Q: What does GGA-PBEsol give for TiZrO4 [P-4m2]?
A: The computed energy gap is 2.4 eV.
Experiment gives TiZrO4 (alloy, Pbcn) a band gap of 3.65 eV (diffuse reflectance at room temperature).